First-principles data

TiMoSi4 in Amm2 | SevenNet-l3i5 (machine-learned potential) | volume per atom 14 Å3/atom
PbSn4Te5 in I4/mmm, +3% biaxial strain in the (100) plane | DFT (PBEsol) | volume per atom 33 Å3/atom
monoclinic Hf2Ti2CN3 in Cm | PET-MAD-S 1.6 (machine-learned potential) | volume per atom 11 Å3/atom
tetragonal Ge3HfTi2O9 in P4/mmm | MACE-MPA-0 (machine-learned potential) | volume per atom 13 Å3/atom
cubic tungsten(VI) sulfide in Pm-3m, +1.2% biaxial strain in the (111) plane | PET-OMAD-S (machine-learned potential) | volume per atom 25 Å3/atom
tetragonal Zn2SSe in P-4m2, -1% uniaxial strain along [100] | Stillinger-Weber (force field) | volume per atom 21 Å3/atom
hcp gold | EAM (force field) | volume per atom 17 Å3/atom; vs observed: volume 17.77 Å³/atom (diffraction)
scheelite-type calcium molybdenum oxide, -1.5% biaxial strain in the (001) plane | PET-MAD-S 1.6 (machine-learned potential) | volume per atom 13 Å3/atom; vs observed: unstrained CaMoO4 (I41/a): volume 12.99 Å³/atom (298 K, diffraction)
trigonal LaAgOTe in P3m1 | DFT (PBEsol) | volume per atom 25 Å3/atom
orthorhombic vanadium zirconium tantalum silicide (VZr2TaSi4) in Pmmm | PET-OMAD-S (machine-learned potential) | volume per atom 16 Å3/atom
trigonal Pb3SeTe2 in P-3m1, at 1 GPa | GFN1-xTB (tight binding) | volume per atom 28 Å3/atom
SrMgH4 in P4/mmm | DFT (PBEsol) | volume per atom 12 Å3/atom